Calculated properties

- NiAs-type SnCu (P63/mmc): GGA-PBEsol volume 18.3 Å³ per atom; vs experiment: volume 19.33 Å³/atom (diffraction)